With WC, we obtain for the (001) surface of rutile MnF2 (space group P42/mnm) (6.6 Å film) (remark: not the ground state) an IP of 4.52 eV.

Calculations on an ultrathin sheet of PdTa2Se5 (space group No. 63) (2 layers) with optB86b-vdW yield an electronic density of states near the Fermi level (within about 0.2 eV) of 0.185 states/eV per atom.

With DFT (PBEsol), we obtain for neutral V(Rb) in RbAuSe (space group No. 63) (under +1.5% of biaxial strain in the (001) plane, 24-atom cell, from the pure elements) a defect formation energy of 2.75 eV.

Calculations on neutral H(i) in rooseveltite (BiAsO4) (24-atom cell, from the pure elements) with DFT (PBEsol) yield a defect formation energy of 0.58 eV.

With DFT (PBEsol), we obtain for rock-salt NaCl an incompressibility of 27 GPa. In experiments on it, the bulk modulus is 24 GPa (300 K).

Calculations on Si2C3(001) (space group No. 12) (8.4 Å film) with DFT-LDA (remark: doubtful: it includes the strain energy of another functional's geometry) yield a surface energy of 1.76 J/m2.

Calculations on the (100) surface of CoNiGeSi (space group P21) (4.5 Å film) with DFT (PBEsol) yield an electronic density of states near the Fermi level (within about 0.2 eV) of 0.621 states/eV per atom.

Calculations on Zr(Ti) in a sheet of TiSe2 (1 in 12) with DFT (PBE) yield a substitution energy of -0.56 eV.

Calculations on FePt2Ni(110) (space group No. 123) (7.7 Å film) with DFT (PBE) yield an electronic density of states near the Fermi level (within about 0.2 eV) of 1.327 states/eV per atom, a DOS spin polarization near E_F of -47.91 % and a largest on-site spin moment of 3.169 μ_B.

With HSEsol, we obtain for c-Si(111) (15.8 Å film, hydrogen-capped) a conduction band minimum below the vacuum level of 3.66 eV.

Calculations on an ultrathin sheet of α-SnSe (space group No. 62) (2 layers) with rVV10 yield an IP of 4.56 eV. As measured, SnSe (orthorhombic (GeS-type, Pnma)) has an ionisation energy of 4.92 eV ((100) face, XPS secondary cut-off).

Calculations on GaAlAsSb (space group No. 25) (under -3% of biaxial strain in the (001) plane ({001} on the underlying tetragonal axes)) with DFT (PBE) yield an a-axis length of 4.103 Å, a lattice constant b of 4.110 Å and a length of lattice vector c of 6.139 Å.

With DFT-LDA, we obtain for BaCO3 (space group No. 62) an atomic volume of 14.3 Å^3/atom. Measurements on it find a volume of 15.19 Å³/atom (diffraction).

Calculations on neutral V(O) (site 2 of 2) in SrTiO3 (space group No. 38) (30-atom cell) with PBEsol+U (remark: doubtful) yield a cell spin magnetic moment of 0.447 μ_B and a largest on-site spin moment of 0.189 μ_B.

Calculations on InGa2Al2Sb5 (space group No. 160) with DFT (PBE) yield an atomic volume of 31.3 Å^3/atom.

With DFT (PBEsol), we obtain for TiMo (space group No. 65) (remark: doubtful: it includes the strain energy of another functional's geometry) an E_f of -0.09 eV/atom.